Computed values

Formula  Symmetry  System  Theory  Result  measured
fcc palladium  -  -  SevenNet-0 (machine-learned potential)  volume per atom 15.5 A^3/atom  volume = 14.71 Å³/atom (diffraction)
ordered Mg0.5Cd0.25Zn0.25O  Cm  -  GGA-PBEsol  incompressibility 159 GPa  -
ordered Mg0.75Cd0.25O  Pm-3m  -  revPBE  calculated direct gap Eg,dir 3.196 eV  -
In2Se3  -  sheet  GGA-PBE  average nearest-neighbor distance 2.737 Å; out-of-plane distance between the outermost atoms 6.457 Å; unit-cell edge length a 4.007 Å; mean In-site bond distance (CN = 6) 2.830 Å  -
ordered Mg0.25Cd0.25Zn0.5O  P-42m  -  GGA-PBE  unit-cell edge length a 4.753 Å; lattice constant c 4.713 Å; density 5.171 g/cc; average nearest-neighbor distance 2.027 Å  -
NaSn3  Pm-3m  -  DFT-LDA  volume per atom 24.9 A^3/atom  -
PbSSeZn  P3m1  -  GGA-PBEsol  calculated direct gap Eg,dir 0.935 eV  -
ordered NiSi0.75Ge0.25  Pm  -2.25% isotropic strain within the (010) plane  GGA-PBEsol  calculated electronic band gap 0.00 eV  -